Simulation summary

Pb3Si2 (space group R-3m, no. 166); optB88-vdW; volume 34 Å³/atom
TiCo5 (space group Cmmm, no. 65), on the lattice of TiIr5; DFT-PBEsol (remark: doubtful); lowest optical-branch frequency at the BZ center (negative for an imaginary mode) 67.69 cm^-1
Fr2NbOF5 (space group I4mm, no. 107), -1.5% uniaxial strain along [100]; DFT-HSE06; theoretical band gap E_g 6.3 eV
Ti4AlC2S (space group P-6m2, no. 187); DFT-HSE06; volume 13 Å³/atom
Nb4ZnSiC2 (space group P-6m2, no. 187); DFT-r2SCAN; electronic density of states near the Fermi level (within about 0.2 eV) 0.401 states/eV per atom
SrTiO3 (space group P2_1/m, no. 11); PBE0; theoretical band gap E_g 6.5 eV [experimental value: SrTiO3 (perovskite): band gap 3.2 eV (n-type anode, band-gap light photon energy)]
Al4Se5S (space group P1); DFT-PBEsol; E_form -0.8 eV/atom
Ba2ZrTiSe6 (space group Fm-3m); DFT-r2SCAN; ρ 5.383 g cm⁻³; average nearest-neighbor distance ⟨d_NN⟩ 2.759 Å; unit-cell parameter a 10.31 Å; average Se-site bond length (2 nearest neighbors) 2.577 Å
SnO2 (space group P6322); DFT-r2SCAN; volume 24 Å³/atom [experimental value: SnO2 (P42/mnm): volume 11.91 Å³/atom (diffraction)]
Cu2HgGeSe3Te (space group Cm, no. 8); DFT-r2SCAN; E_form -0.3 eV/atom
Mg2Zr3TiO10 (space group Cm, no. 8); rigid-ion Morse (force field); Voigt–Reuss–Hill shear modulus 71.38 GPa; E_VRH 186.6 GPa; Γ-point frequency of the computational cell's topmost phonon branch 950.8 cm^-1; ΔE_mix vs. Cmcm MgTi2O5 and Cmcm MgZr2O5 18.90 meV per atom; ν (Hill average) 0.307; aggregate compressional wave velocity V_P 7.868 km/s
MgZrZn (space group P4/nmm, no. 129); DFT-HSE06; lowest optical-branch frequency at the BZ center (negative for an imaginary mode) 82.85 cm^-1
Ir3Rh (space group Pm-3m, no. 221); DFT-PBEsol (remark: without LO-TO splitting); ω_max(Γ) 215 cm^-1
Li3LaAs2 (space group P-3m1); DFT-PBEsol (remark: without LO-TO splitting); ω_max(Γ) 419 cm^-1
phase III KNO3, +1% biaxial strain in the (10-10) plane, other dimensions held; DFT-r2SCAN; average nearest-neighbor distance ⟨d_NN⟩ 1.565 Å; smallest first-neighbour distance of oxygen 1.261 Å; first-shell O bond distance (max.) 1.262 Å
CsPbBiI6 (space group P312, no. 149); DFT-r2SCAN (remark: doubtful); hole effective mass m_h* harmonically averaged over directions 8.342 m₀
Rh2ZnAl (space group Fm-3m), +2% uniaxial strain along [001]; SOGGA11 (remark: without LO-TO splitting); ω_max(Γ) 269 cm^-1
SrSnO3 (space group R-3c, no. 167); DFT-HSE06; theoretical band gap E_g 3.5 eV [experimental value: SrSnO3 (Pnma): band gap 4.16 eV]
Ti3RhNi2 (space group P4/mmm, no. 123); r²SCAN+rVV10; theoretical band gap E_g 0.0 eV
ordered ScTe0.5S0.5 (space group P6_3/mmc, no. 194); PET-MAD-S 1.6 (machine-learned potential); elastic stiffness c44 64.05 GPa; ν (Hill average) 0.248; aggregate compressional wave velocity V_P 5.471 km/s; shear sound speed (polycrystalline) 3.168 km/s; Debye temperature (elastic) 379.2 K
Bi2SSe2 (space group R-3m, no. 166); rVV10; E_form -0.4 eV/atom
Cd2HgSeTe2 (space group Cm, no. 8), +3.38% shear strain between [001] and [010]; PET-OMat-S (machine-learned potential); lowest optical-branch frequency at the BZ center (negative for an imaginary mode) 26.96 cm^-1
ordered Ta1.5Nb1.5Ir (space group R32, no. 155); DFT-PBEsol; bulk modulus 250 GPa
TlCdRhCl6 (space group P312, no. 149), -0.5% biaxial strain in the (10-10) plane; PET-OMAD-S (machine-learned potential); lowest optical-branch frequency at the BZ center (negative for an imaginary mode) 22.34 cm^-1
Cs2AlF5 (space group P4/mmm, no. 123); sX-LDA; theoretical E_g^dir 8.305 eV; hole effective mass m_h* harmonically averaged over directions 2.517 m₀
In4Ga3P3As4 (space group R3m, no. 160), -3% uniaxial strain along [0001]; DFT-HSE06; volume 25 Å³/atom
Cs2H2SSe (space group P1, no. 1); DFT-HSE06; theoretical band gap E_g 3.9 eV
HfIrCu (space group Cmcm, no. 63), +1.6% biaxial strain in the (010) plane, other dimensions held; DFT-r2SCAN; lowest optical-branch frequency at the BZ center (negative for an imaginary mode) 83.98 cm^-1
stannite Cu2ZnGeS4 (space group I-42m, no. 121); DFT-PBEsol; E_form -0.5 eV/atom
Sc2Mn2Ni3Rh (space group Fmmm, no. 69); SevenNet-0 (machine-learned potential) (remark: doubtful: it relaxed to a cell whose proportions differ from the given one's by over 8%); Voigt–Reuss–Hill shear modulus 29.56 GPa; E_VRH 82.21 GPa; Γ-point frequency of the computational cell's topmost phonon branch 229.1 cm^-1; ΔE_mix vs. P4/mmm ScMnRh2 and P4/mmm ScMnNi2 -1.764 meV per atom; ν (Hill average) 0.391; aggregate compressional wave velocity V_P 4.904 km/s
Ru3P2 (space group P-3m1); DFT-PBEsol; lowest optical-branch frequency at the BZ center (negative for an imaginary mode) 155.2 cm^-1
YAlO3 (space group P3m1, no. 156); WC; hole effective mass m_h* harmonically averaged over directions 1.328 m₀